- ZrNb₅N₆ in Cmmm: r²SCAN energy of formation -1.30 eV per atom
- L12 LuGa₃: LAK calculated band gap 0.00 eV [experiment: band gap 0 eV (a metal, no gap)]
- W₂TiReS₈ in P3m1: PBE+D3(BJ) density 6.796 g/cm³, mean distance to the nearest neighbour 2.403 Å, lattice constant a 3.197 Å, lattice constant c 23.70 Å, mean distance from the Ti site to its 6 nearest neighbours 2.399 Å
- CrCS in Pmn2₁, under uniaxial strain of -1% in the [001] direction: r²SCAN density of states within about 0.2 eV of the Fermi level 0.587 states/eV per atom
- Li₂TaNbO₆ in R3̄, at 2.5 gigapascals: HSE06@PBE calculated smallest direct gap 4.884 eV
- MgSiP2 in Pna21: PET-OMAD-S (machine-learned potential) energy of formation -0.41 eV per atom
- Pr₃InN in Pm3̄m, (001) biaxial strain, ε∥ = +1.6%, ε⊥ = 0: GGA-PBEsol net moment 1.38 μB per atom
- Mg₄MnO₅ in R3̄m: MACE-MPA-0 (machine-learned potential) (remark: without LO-TO splitting) top optical phonon 554 cm⁻¹